crystal	space group	theory	volume [Å³ per atom]	observed
monoclinic lithium trivanadate	No. 11	DFT (r2SCAN)	11.2	volume = 11.48 Å³/atom (diffraction)